We ran r²SCAN on La5YAu4Ag2 [I4mm] and found that its volume is 26.5 Å3/atom.
We ran HSE on MnTe [I-4m2] and found that its volume is 32.4 Å3/atom. In the lab, MnTe (P63/mmc) shows a volume of 24.89 Å³/atom (diffraction).
We ran HSE on Fe5Ir [Cmmm] and found that its volume is 12.8 Å3/atom.
When AlNaO4Si [I-4] is calculated with WC, the volume is 13.6 Å3/atom. Experimentally, AlNaO4Si (P32) has a volume of 13.44 Å³/atom (300 K, diffraction).
When GaAlNP [P3m1] is calculated with r²SCAN, the volume is 15.2 Å3/atom.
When La2NiZn [Amm2] (at p = 6 GPa) is calculated with HSE, the volume is 23.2 Å3/atom.
We ran rev-vdW-DF2 on HfSe2 [R-3m] (at 4 GPa) and found that its volume is 23.2 Å3/atom.
We ran SevenNet-0 (machine-learned potential) on Al2GaIn2N5 [R3m] (+2% strain applied along the [1-100] axis) and found that its volume is 13.1 Å3/atom.
When ZrIrCuAl [F-43m] is calculated with SevenNet-l3i5 (machine-learned potential), the volume is 15.4 Å3/atom.
We ran DFT-LDA on Al5AsSb4 [R3m] (+2% uniaxial strain along [1-100]) and found that its volume is 27.8 Å3/atom.
When YPdZn [Cmcm] is calculated with BEEF-vdW, the volume is 20.2 Å3/atom.
We ran BEEF-vdW on ZrSeTe [P63mc] and found that its volume is 31.2 Å3/atom.
We ran PET-OMat-S (machine-learned potential) on MnP-type PdSi [Pnma] and found that its volume is 15.1 Å3/atom. In the lab, it shows a volume of 14.65 Å³/atom (diffraction).
When CGeTi2 MAX phase (+1.5% isotropic strain within the (10-10) plane) is calculated with rev-vdW-DF2, the volume is 13.7 Å3/atom.
When Ba2BiK2Sb [P-4m2] is calculated with HSE, the volume is 47.8 Å3/atom.
When TiAu2 [P2/m] is calculated with HSE, the volume is 17.3 Å3/atom. In experiments on TiAu2 (I4/mmm), the volume is 16.74 Å³/atom (diffraction).
When N5Ta3 [Cmcm] is calculated with r²SCAN+SOC, the volume is 12.8 Å3/atom. As measured, it has a volume of 12.73 Å³/atom (diffraction).
We ran rVV10 on BeMn2O8 [P-3m1] and found that its volume is 12.6 Å3/atom.
We ran DFT-LDA on BiSb [R3m] and found that its volume is 32.0 Å3/atom.
We ran AM05 on B2PtRh [I-4m2] and found that its volume is 13.2 Å3/atom.
We ran SOGGA on HfN4Zr3 [Pm-3m] and found that its volume is 11.6 Å3/atom.
We ran SCAN on TiP-type HfP [P63/mmc] and found that its volume is 17.7 Å3/atom.
We ran PET-MAD-S 1.6 (machine-learned potential) on AuInO4Ra2 [P4/mmm] and found that its volume is 19.3 Å3/atom.
We ran HSE on Mg2Pb3S3Se2 [R-3m] (+1% isotropic strain within the (10-10) plane) and found that its volume is 24.3 Å3/atom.